Computed values

r²SCAN+rVV10 run on Al5InGa2Sb2As6 (Pm), +1% uniaxial strain along [010] finished: orientationally averaged effective hole mass (harmonic average) = 0.304 mₑ
SevenNet-l3i5 (machine-learned potential) run on palladium (Pd) (Fm-3m) finished: VRH shear modulus G = 53.12 GPa, Young's modulus (Voigt–Reuss–Hill average) = 144.0 GPa, stiffness matrix element C11 = 203.9 GPa, stiffness matrix element C12 = 147.3 GPa, stiffness matrix element C44 = 80.79 GPa; vs expt.: shear modulus = 43.5 GPa (fcc), Young's modulus = 112 GPa, C11 = 227.1 GPa (fcc, 298 K), C12 = 176 GPa (cubic, single crystal), C44 = 71.7 GPa (fcc, 298 K)
r2SCAN run on cesium potassium manganese oxide Cs3K3MnO4 (P6_3mc) finished: magnetic moment per atom = 0.5 μ_B/atom
WC run on AgS4Cl (I4_1/amd) (remark: doubtful: the cell's symmetry or starting geometry may have kept it from a lower structure) finished: V/N = 24 Å^3/atom
MACE-MPA-0 (machine-learned potential) run on Ge5C7 (P3m1) finished: V/N = 12 Å^3/atom
PBE run on NiAs-type aluminum phosphide (P6_3/mmc) finished: density of states N(E) averaged over approximately E_F ± 0.2 eV = 0.164 states/eV per atom, ⟨v_F⟩ = 5.850 10⁵ m/s, E − E_WZ = 242.1 meV/atom
PBE run on cubic titanium dioxide (Fm-3m) finished: mass per unit volume = 4.693 g/cm³, average nearest-neighbor distance ⟨d_NN⟩ = 2.094 Å, cell parameter a = 4.835 Å, minimum Ti–neighbor distance d_min = 2.094 Å; vs expt.: TiO2 (rutile, P42/mnm): density = 4.23 g/cm³ (natural mineral)
r2SCAN run on Ni2CuSn intermetallic (Amm2) finished: V/N = 13 Å^3/atom; vs expt.: Ni2CuSn (Fm-3m): volume = 13.05 Å³/atom (diffraction)